* TaV3Te8 (space group R-3m), sheet, 1 layer: rev-vdW-DF2 calculated band gap 0.00 eV
* SbAs2Se6 (space group C2/c), (110) surface, 15.8 Å film: HSEsol calculated band gap 0.00 eV
* cubic Sr$_{2}$HgGe (space group Fm$\bar{3}$m): HSE06 hybrid DFT calculated band gap 0.21 eV
* orthorhombic ScCu$_{2}$AlGa$_{2}$ (space group Cccm): mBEEF calculated band gap 0.00 eV
* Y8Zn2In (space group C2/m), (110) surface, 9.6 Å film: DFT (PBEsol) calculated band gap 0.00 eV
* tetragonal NiZnAs (001) (space group P4/nmm), 16.6 Å film: HSE06 hybrid DFT calculated band gap 0.00 eV
* tetragonal NaCd$_{2}$InS$_{4}$ (100) (space group I$\bar{4}$2m), 15.1 Å film: HSE06 hybrid DFT calculated band gap 2.18 eV
* V$_{3}$Rh$_{7}$, slab model of the (100) surface, about 13 Å thick ({110} on the underlying cubic axes), with Pt for the outermost Rh: r2SCAN meta-GGA calculated band gap 0.00 eV
* monoclinic LiAg$_{3}$Ru$_{2}$O$_{6}$ (010) (space group C2/m), 4.4 Å film: DFT-LDA calculated band gap 0.00 eV [experimental value: bulk LiAg3Ru2O6 (C2/m): band gap = 0.1 eV (powder, optical conductivity)]
* monoclinic PtIn$_{5}$ (100) (space group P2$_{1}$/m), 12.5 Å film: DFT (PBEsol) calculated band gap 0.00 eV
* monoclinic Ta$_{3}$Nb$_{8}$ (001) (space group C2/m), 18.6 Å film: r2SCAN meta-GGA calculated band gap 0.00 eV
* orthorhombic Ca$_{2}$SnTe$_{3}$ (space group Immm): PBE0 calculated band gap 2.22 eV
* triclinic Ti$_{8}$FeCo$_{3}$In$_{4}$ (space group P1): HSE03 calculated band gap 0.00 eV
* orthorhombic YbNiGa (001) (space group Pnma), 11.0 Å film: r2SCAN meta-GGA calculated band gap 0.00 eV
* cubic ScHfRuCo (110) (space group F$\bar{4}$3m), 4.4 Å film: HSE06 hybrid DFT calculated band gap 0.00 eV
* RuCoCu, slab model of the (10$\bar{1}$0) surface, about 9 Å thick, with Pt for the outermost Cu: HSE06 hybrid DFT calculated band gap 0.00 eV
* tetragonal SrRuP (100) (space group P4/nmm), 8.0 Å film: HSE06 hybrid DFT calculated band gap 0.00 eV
* cubic Tl$_{2}$ReCl$_{6}$ (111) (space group Fm$\bar{3}$m), 11.2 Å film: HISS (remark: not the ground state) calculated band gap 3.52 eV
* KAg2SbSe4 (space group I-42m), (100) surface, 17.5 Å film: HSE06 hybrid DFT (remark: doubtful: the cells may differ in a second way, such as a distortion that only some of them made, so their differences needn't come from the stated change) calculated band gap 1.38 eV
* EuMoO4 (space group I41/a), (001) surface, 8.6 Å film: HSE06 hybrid DFT calculated band gap 0.69 eV
* orthorhombic IrAsTe (100) (space group Pmn2$_{1}$), 5.9 Å film: TM calculated band gap 0.00 eV
* orthorhombic VW$_{3}$Ir$_{4}$ (space group Imm2): HISS calculated band gap 0.00 eV
* tetragonal RaCd$_{2}$P$_{2}$ (101) (space group I4/mmm), 12.2 Å film: sX-LDA calculated band gap 0.82 eV
* tetragonal Pt$_{2}$Ag (space group I4$_{1}$/amd): HSEsol+SOC calculated band gap 0.00 eV